Calculated properties

1. alpha-gallium oxide: SevenNet-0 (machine-learned potential) volume 10.1 Å³ per atom [experiment: Ga2O3 (C2/m): volume = 10.44 Å³/atom (273 K, diffraction)]